{"compound": "InAlO3", "space_group": "Cmc2_1", "method": "rev-vdW-DF2", "volume per atom [Å3/atom]": 12.4}
{"compound": "ScVPd14", "space_group": "P4/mmm", "system": "neutral Vac_Pd center (site 2 of 5), 32-atom cell", "method": "r2SCAN meta-GGA", "DOS within ~0.4 eV of EF [states/eV per atom]": 1.070, "spin polarisation of the electronic states near the Fermi level [%]": 19.85, "total spin moment ms of the cell [μB]": 1.535, "largest single-site spin moment (m_max) [μB]": 1.721}
{"compound": "PdCu7", "space_group": "Fm-3m", "system": "Ag_Pd center, 1 in 4", "method": "SCAN+rVV10", "remark": "doubtful: it includes the strain energy of another functional's geometry", "energy of substitution [eV]": 0.96}
{"compound": "Ag4Cu3", "space_group": "I4mm", "method": "PET-OMat-S (machine-learned potential)", "formation energy [eV per atom]": 0.06}
{"compound": "Cs2CaCdI6", "space_group": "P-3m1", "system": "(10-10) surface plane, 21.4 Å film", "method": "r2SCAN meta-GGA", "electron affinity (EA) [eV]": 2.85}
{"compound": "K2TeBr4", "space_group": "I4/mmm", "method": "PET-MAD-S 1.6 (machine-learned potential)", "formation energy [eV per atom]": -1.40}
{"compound": "red lead", "space_group": "Pbam", "system": "Tl_Pb center (site 1 of 2), 16.7% Tl", "experiment": "Pb3O4 (P42/mbc): band gap = 2.1 eV (n-type)", "method": "BLYP", "computed largest energy gap near the Fermi level [eV]": 0.821, "computed HOMO-LUMO energy gap ΔEHL [eV]": 0.000}
{"compound": "AgTlGeF6", "space_group": "P312", "method": "WC", "computed largest energy gap near the Fermi level [eV]": 3.019, "computed HOMO-LUMO energy gap ΔEHL [eV]": 3.019}
{"compound": "W5Ag", "space_group": "Cmmm", "system": "(010) surface plane, 13.9 Å film", "method": "DFT (PBEsol)", "work function φ [eV]": 4.47}
{"compound": "gallium tantalate", "space_group": "Pbcn", "experiment": "GaTaO4 (P2/c): band gap = 4.61 eV (powder, diffuse reflectance)", "method": "HSE06 hybrid DFT", "computed largest energy gap near the Fermi level [eV]": 4.673, "computed HOMO-LUMO energy gap ΔEHL [eV]": 4.673}
{"compound": "V3B3C", "space_group": "Cmcm", "system": "(001) surface plane, 5.9 Å film", "method": "r2SCAN meta-GGA", "DOS within ~0.2 eV of EF [states/eV per atom]": 0.489}
{"compound": "rhombohedral bismuth ferrite", "system": "Sc_Fe center, 1 in 8", "method": "HISS", "computed largest energy gap near the Fermi level [eV]": 4.200, "computed HOMO-LUMO energy gap ΔEHL [eV]": 4.200, "total spin moment ms of the cell [μB]": 5, "largest single-site spin moment (m_max) [μB]": 4.156}
{"compound": "Al3PAs2", "space_group": "Imm2", "system": "Ge substituting for Al (next to 2 As and 2 P), 1 in 15", "method": "r2SCAN meta-GGA", "lattice parameter a [Å]": 3.982, "b-axis lattice constant [Å]": 11.91, "lattice constant c [Å]": 5.607, "average nearest-neighbor distance at the 4-coordinate dopant site [Å]": 2.496, "volume change per atom [%]": 0.592}
{"compound": "Hf6CrSnPb", "space_group": "P-6", "method": "DFT (PBEsol)", "formation energy [eV per atom]": -0.19}
{"compound": "Mg6InGa5", "space_group": "C2/m", "system": "neutral Ga_i center, 24-atom cell", "method": "r2SCAN+D3(BJ)-ATM", "DOS within ~0.4 eV of EF [states/eV per atom]": 0.332}
{"compound": "TiCuAl", "space_group": "P-6m2", "system": "(11-20) surface plane, 10.5 Å film", "method": "HSEsol", "computed band gap [eV]": 0.00}
{"compound": "L11 PtCu", "space_group": "R-3m", "system": "In_Pt center, 1 in 16", "method": "r2SCAN meta-GGA", "DOS within ~0.4 eV of EF [states/eV per atom]": 0.464}
{"compound": "PdCuAu3", "space_group": "Cm", "method": "r2SCAN meta-GGA", "formation energy [eV per atom]": -0.08}
{"compound": "Rb2PdAgF6", "space_group": "I4/mmm", "system": "neutral Rb_i center, 30-atom cell, from the pure elements", "method": "HSE06 hybrid DFT", "remark": "doubtful: it includes the strain energy of another functional's geometry", "formation energy E_f [eV]": -0.39}
{"compound": "Cu3Nb2O8", "space_group": "P-1", "system": "(010) surface plane, 4.8 Å film", "method": "r2SCAN meta-GGA", "remark": "not the ground state", "ionisation energy [eV]": 8.19}
{"compound": "Ni4ZnAl", "space_group": "C2/m", "system": "(100) surface plane, 3.8 Å film", "method": "HISS", "computed band gap [eV]": 0.00}
{"compound": "Nb3Mo3CN5", "space_group": "P3m1", "system": "neutral C_N center (site 5 of 5), 48-atom cell", "method": "r2SCAN meta-GGA", "avg. 1NN radial relaxation around the defect (+ outward, − inward) [Å]": -0.010, "maximum host-atom displacement [Å]": 0.017}
{"compound": "CaIrAl4Si2", "space_group": "P4/mmm", "system": "neutral Si_Al center, 32-atom cell, from the pure elements", "method": "HSE06 hybrid DFT", "remark": "doubtful: it includes the strain energy of another functional's geometry", "formation energy E_f [eV]": 0.70}
{"compound": "InGeGaTe3", "space_group": "P3m1", "method": "DFT-LDA", "DOS within ~0.4 eV of EF [states/eV per atom]": 0.381}
{"compound": "nickel monoaluminide", "space_group": "P3m1", "system": "Fe_Ni center (site 2 of 3), 8.33% Fe", "method": "r2SCAN meta-GGA", "DOS within ~0.4 eV of EF [states/eV per atom]": 0.552, "spin polarisation of the electronic states near the Fermi level [%]": -24.66, "total spin moment ms of the cell [μB]": 4.463, "largest single-site spin moment (m_max) [μB]": 3.077}
{"compound": "Pb3S2Se", "space_group": "P21/m", "system": "(010) surface, 4.2 Å film", "method": "DFT (PBEsol)", "ionisation energy [eV]": 4.82}
{"compound": "NiZnAl4", "space_group": "I4_1/amd", "system": "(110) surface plane, 10.2 Å film", "method": "DFT (PBEsol)", "surface energy σ [J/m2]": 1.44}
{"compound": "RhNiZn2", "space_group": "P4/mmm", "system": "neutral Zn vacancy, 32-atom cell", "method": "DFT (PBEsol)", "DOS within ~0.4 eV of EF [states/eV per atom]": 0.674}
{"compound": "BaLa2MnS5", "space_group": "I4/mcm", "system": "Zr_La center, 1 in 8", "method": "PBEsol+DMFT", "remark": "not the ground state", "maximum dynamically screened moment of a d shell in the paramagnetic state [μB]": 4.559, "largest instantaneous d-shell moment m_inst [μB]": 4.609}
{"compound": "Cd2Hg2Zn4SeS7", "space_group": "Pm", "method": "DFT (PBEsol)", "volume per atom [Å3/atom]": 22.5}
{"compound": "YGaAl2N4", "space_group": "Pm", "system": "Pb_Ga center, 1 in 4", "method": "DFT-LDA", "remark": "doubtful: it includes the strain energy of another functional's geometry", "energy of substitution [eV]": 3.93}
{"compound": "La3PSe2", "space_group": "C2/m", "method": "HSE06 hybrid DFT", "remark": "doubtful: it includes the strain energy of another functional's geometry", "formation energy [eV per atom]": -2.14}